Simulation summary

Formula	Symmetry	Method	Mean atomic volume [A^3/atom]	measured
ErNi2Si2	I4/mmm	r2SCAN	14.5	volume = 14.84 Å³/atom (295 K, diffraction)
Sc3SiTe2	C2/m	r2SCAN+rVV10	23.6	-